First-principles data

According to PBE, the MnZn3(0001) surface (P63/mmc) (6.5 Å thick) has a net magnetic moment of 0.95 μB per atom.

Experiment gives AlN (P63mc) an ionisation energy of 9.5 eV (air-exposed epitaxial film, unchanged after sputter and anneal, synchrotron ARUPS). At the r2SCAN level, the aluminum nitride(10-10) surface (16.2 Å thick) shows an ionization potential of 5.80 eV.

According to PBEsol, Ga_{Sn} (site 2 of 2) in ordered Sn0.75Ge0.25O2 (Cmmm) (on 1 of 6 sublattice sites) has a lattice constant a of 6.583 Å, a lattice constant b of 6.608 Å, a lattice constant c of 6.228 Å, a mean distance from the doped site to its 6 nearest neighbours of 2.008 Å and a change in volume per atom of -1.700 %.

According to PET-OMat-S (machine-learned potential), Nb_{Mo} in MoRu (P-6m2) (on 1 of 18 sublattice sites) has a substitution energy of -0.02 eV.

At the PBE+D3(BJ) level, a neutral Cd vacancy (site 5 of 6) in Cd6S3Se2Te (Cm) (36-atom cell, from the pure elements) (remark: doubtful: it includes the strain energy of another functional's geometry) shows a formation energy of 2.84 eV.

Measurements on CdO (Fm-3m) find a volume of 12.94 Å³/atom (diffraction). At the PBE level, CdO (Fm-3m) shows a volume of 13.6 Å³ per atom.

In the lab, CuGaO2 (Pna21) shows an optical gap of 1.47 eV (at an unstated temperature, by diffuse reflectance, on a powder). At the HSE06 level, Va_{O}^0 (site 1 of 2) in copper gallium oxide (Pna21) (32-atom supercell) shows a calculated widest gap near the Fermi level of 1.869 eV and a calculated gap between filled and empty levels of 1.869 eV.

According to r2SCAN, the wurtzite Si0.5Ge0.5(11-20) surface (P63mc) (9.9-Å-thick slab passivated with hydrogen) has an electron affinity of 3.13 eV.

At the HSE06 level, EuSrAsI (R3m) shows a largest spin moment on one atom of 6.723 μB.

Experiment gives undoped GeBi2Te4 (R-3m) a band gap of 0.23 eV. According to LDA, a neutral Ge-on-Te antisite (3-fold site) in GeBi2Te4 (R-3m) (28-atom cell) has a calculated widest gap near the Fermi level of 0.361 eV and a calculated gap between filled and empty levels of 0.000 eV.

At the PBEsol level, Si_{Ni}^0 in RuNi2Si6 (Immm) (36-atom supercell) shows a density of states within about 0.4 eV of the Fermi level of 0.227 states/eV per atom.

At the r²SCAN+rVV10 level, the ordered Mg0.5Zn0.5O(010) surface (Pmc21) (22.4 Å thick) shows a surface energy of 1.58 J/m².

At the PBE level, a (110) slab of gallium antimonide (thickness ~9 Å, P replacing the outermost Sb atoms) shows an electron affinity of 4.54 eV.

At the MACE-MPA-0 (machine-learned potential) level, Sn_{Ru}^0 in Ru2FeSn (Fm-3m) (32-atom supercell, elemental reference states) shows a formation energy of 1.88 eV.

At the PBEsol level, Zr_{Sc} (site 2 of 2) in Sc6CdIn (P-6m2) (on 1 of 18 sublattice sites) shows a lattice constant a of 6.326 Å, a lattice constant c of 5.117 Å, a mean distance from the doped site to its 12 nearest neighbours of 3.135 Å and a change in volume per atom of -0.260 %.

At the PBEsol level, a 2D slab of Ta2NbSnTe4Se4 (remark: doubtful: it includes the strain energy of another functional's geometry) shows a formation energy of -0.39 eV per atom.

According to r2SCAN, a 2D slab of Bi2Sb2SeTe5 (remark: doubtful) has an ionization potential of 5.40 eV.

At the PBE level, C_{N} (site 3 of 4) in ordered Ga0.75Al0.25N (P3m1) (on 1 of 16 sublattice sites) shows a lattice constant a of 3.195 Å, a lattice constant c of 10.46 Å, a mean distance from the doped site to its 4 nearest neighbours of 1.974 Å and a change in volume per atom of 0.666 %.

According to PBEsol, the ordered Ta0.5Nb0.5(010) surface (Cmmm) (7.0 Å thick) has a surface energy of 2.47 J/m².

According to PET-OMat-S+D3(BJ) (machine-learned potential), Sr2S3 (I41md) has a formation energy of -1.79 eV per atom.

According to PET-OMat-S (machine-learned potential), hexagonal Pd2Ge (P-62m) has a volume of 15.4 Å³ per atom.

According to revPBE, the molybdenum phosphide(10-10) surface (P63/mmc) (8.3 Å thick) (remark: doubtful: it includes the strain energy of another functional's geometry) has a surface energy of 1.37 J/m².

At the PBEsol level, the TiCo(110) surface (Pm-3m) (6.2 Å thick) (remark: doubtful) shows a density of states within about 0.2 eV of the Fermi level of 0.741 states/eV per atom and a largest spin moment on one atom of 0.144 μB.

According to PBEsol, the zinc selenate(001) surface (P2/c) (9.6 Å thick) (remark: doubtful: it includes the strain energy of another functional's geometry) has a surface energy of -0.51 J/m².

According to PBE, IrMoO5 (Amm2) has a lattice constant a of 3.784 Å, a lattice constant b of 3.944 Å, a lattice constant c of 12.47 Å, a density of 6.568 g/cm³, a mean distance to the nearest neighbour of 1.897 Å and a shortest distance between two atoms of 1.783 Å.

According to PBEsol, SiGeC14 (Imm2) (remark: doubtful: it includes the strain energy of another functional's geometry) has an energy of mixing from SiC7 and GeC7 in the Amm2 structure of 0.809 meV/atom.

At the PBE level, a (100) slab of ScIn3Te4 (slab thickness of about 8 Å) shows a calculated band gap of 0.64 eV.

According to r2SCAN, Va_{Ge}^0 in GST124 (R-3m) (28-atom supercell) has a density of states within about 0.4 eV of the Fermi level of 0.411 states/eV per atom.

According to GFN1-xTB (tight binding), Sn_{Ge} (next to 1 Ge and 3 Si) in ordered Ge1.5Si1.5C (P3m1) (on 1 of 12 sublattice sites) has a density of states within about 0.4 eV of the Fermi level of 0.234 states/eV per atom.

At the SevenNet-l3i5 (machine-learned potential) level, Ba4F4ICl3 (I4mm) shows a volume of 26.2 Å³ per atom.

At the LDA level, vaesite (nickel disulfide) shows a density of states within about 0.4 eV of the Fermi level of 0.708 states/eV per atom.

At the PBEsol level, SrPb2BaHF7 (Amm2) (remark: doubtful) shows a hole mass (harmonic mean over directions) of 4.771 m_e.